Calculated properties

[DFT (PBE)] h-WO₃ (P6/mmm): volume per atom = 15.3 Å3/atom [measured: volume = 14.99 Å³/atom (diffraction)]
[EAM (force field)] Fe₅Co₄Ni (Cmmm), biaxial ε∥ = +0.8%, (001) plane: volume per atom = 11.4 Å3/atom